PBEsol run on Zr2PbBaO6 (space group Pmm2), under biaxial strain of -3% in the (001) plane finished: lattice constant a = 4.040 Å, lattice constant b = 8.074 Å, lattice constant c = 4.355 Å, density = 7.282 g/cm³, mean distance to the nearest neighbour = 2.139 Å, shortest distance from Ba to its first shell of neighbours = 2.760 Å
r2SCAN run on CrB-type AlHf, at 5 gigapascals finished: lattice constant a = 3.193 Å, lattice constant b = 10.70 Å, lattice constant c = 4.222 Å, density = 9.465 g/cm³, mean distance to the nearest neighbour = 2.707 Å, shortest distance from Hf to its first shell of neighbours = 2.828 Å [measured: AlHf (Bf type, Cmcm) at ambient pressure: density 9.07 g/cm³ (powder, X-ray density from cell); AlHf (Cmcm): a = 3.253, b = 10.831, c = 4.282 Å (quoted from Edshammar, on the paper's own axes)]
PBEsol run on W2GaCuO8 (space group P2), under biaxial strain of -0.75% in the (100) plane finished: lattice constant a = 4.638 Å, lattice constant b = 5.594 Å, lattice constant c = 4.901 Å, density = 8.215 g/cm³, mean distance to the nearest neighbour = 1.888 Å, shortest distance from Cu to its first shell of neighbours = 2.035 Å
PBEsol run on RuCoAl2 (space group P4/mmm), +1% uniaxial strain along [110] finished: lattice constant a = 4.114 Å, lattice constant c = 2.941 Å, density = 7.138 g/cm³, mean distance to the nearest neighbour = 2.529 Å, shortest distance from Al to its first shell of neighbours = 2.529 Å, longest distance from Al to its first shell of neighbours = 2.529 Å
PBEsol run on RuZnP2 (space group R3m), under biaxial strain of +2.4% in the (0001) plane finished: lattice constant a = 3.811 Å, lattice constant c = 17.94 Å, density = 5.042 g/cm³, mean distance to the nearest neighbour = 2.266 Å, shortest distance from Zn to its first shell of neighbours = 2.334 Å, longest distance from Zn to its first shell of neighbours = 2.414 Å
PBEsol run on AlB2-type HfB2 (space group P6/mmm) finished: lattice constant a = 3.129 Å, lattice constant c = 3.452 Å, density = 11.36 g/cm³, mean distance to the nearest neighbour = 2.037 Å, shortest distance from Hf to its first shell of neighbours = 2.498 Å, longest distance from Hf to its first shell of neighbours = 2.498 Å [measured: a = 3.142, c = 3.477 Å (AlB2 type), density 11.2 g/cm³ (hexagonal, theoretical density)]
PBE+D3(BJ) run on BiSbSeTe2 (space group Cm), under biaxial strain of -3% in the (001) plane finished: lattice constant a = 19.52 Å, lattice constant b = 4.112 Å, lattice constant c = 7.522 Å, density = 7.342 g/cm³, mean distance to the nearest neighbour = 2.968 Å, shortest distance from Se to its first shell of neighbours = 2.827 Å
PBEsol run on wurtzite ZnO (space group P63mc) finished: lattice constant a = 3.237 Å, lattice constant c = 5.225 Å, density = 5.698 g/cm³, mean distance to the nearest neighbour = 1.973 Å [measured: a = 3.25, c = 5.21 Å, density 5.68 g/cm³ (hexagonal (6mm), single crystal)]
PBE+D3(BJ) run on W3MoS8 (space group Pmm2), -0.8% biaxial strain in the (010) plane finished: lattice constant a = 3.128 Å, lattice constant b = 12.16 Å, lattice constant c = 5.418 Å, density = 7.282 g/cm³, mean distance to the nearest neighbour = 2.400 Å, shortest distance from W to its first shell of neighbours = 2.395 Å
r2SCAN run on FeSb2S4 (space group Pnma), at 3 GPa (remark: doubtful) finished: lattice constant a = 11.07 Å, lattice constant b = 3.618 Å, lattice constant c = 13.46 Å, density = 5.270 g/cm³, mean distance to the nearest neighbour = 2.347 Å [measured: FeSb2S4 (Pnma): a = 11.401, b = 3.758, c = 14.148 Å (diffraction, on the paper's own axes); FeSb2S4 (berthierite, Pnma) at ambient pressure: density 4.64 g/cm³]
PBE+U run on Cu2SbNi3O8 (space group P63mc) finished: lattice constant a = 5.949 Å, lattice constant c = 9.902 Å
PBEsol run on In2Ni3Cu (space group P-6m2), under biaxial strain of +1% in the (0001) plane finished: lattice constant a = 5.136 Å, lattice constant c = 4.093 Å, density = 8.333 g/cm³, mean distance to the nearest neighbour = 2.497 Å, shortest distance from In to its first shell of neighbours = 2.567 Å, longest distance from In to its first shell of neighbours = 2.569 Å
PBE run on Gd2O2Se (space group P-3m1), -3.6% uniaxial strain along [0001] finished: lattice constant a = 3.948 Å, lattice constant c = 6.665 Å, density = 7.852 g/cm³, mean distance to the nearest neighbour = 2.409 Å, shortest distance from O to its first shell of neighbours = 2.266 Å, longest distance from O to its first shell of neighbours = 2.347 Å [measured: unstrained Gd2O2Se (P-3m1): a = 3.873, c = 6.854 Å (diffraction)]
PBE run on MgZnSSe (space group P3m1), +1% biaxial strain in the (0001) plane finished: lattice constant a = 4.073 Å, lattice constant c = 6.595 Å, density = 3.517 g/cm³, mean distance to the nearest neighbour = 2.463 Å, shortest distance from S to its first shell of neighbours = 2.451 Å, longest distance from S to its first shell of neighbours = 2.470 Å
PBE run on In2AlGaO6 (space group R3), +2.4% biaxial strain in the (0001) plane finished: lattice constant a = 5.417 Å, lattice constant c = 13.68 Å, density = 6.051 g/cm³, mean distance to the nearest neighbour = 2.020 Å, shortest distance from In to its first shell of neighbours = 2.131 Å, longest distance from In to its first shell of neighbours = 2.343 Å
LDA run on VSc2N3 (space group P-3m1), uniaxial [11-20] strain of +1.2% finished: lattice constant a = 3.032 Å, lattice constant c = 7.414 Å, density = 5.106 g/cm³, mean distance to the nearest neighbour = 2.120 Å, shortest distance from N to its first shell of neighbours = 2.067 Å, longest distance from N to its first shell of neighbours = 2.190 Å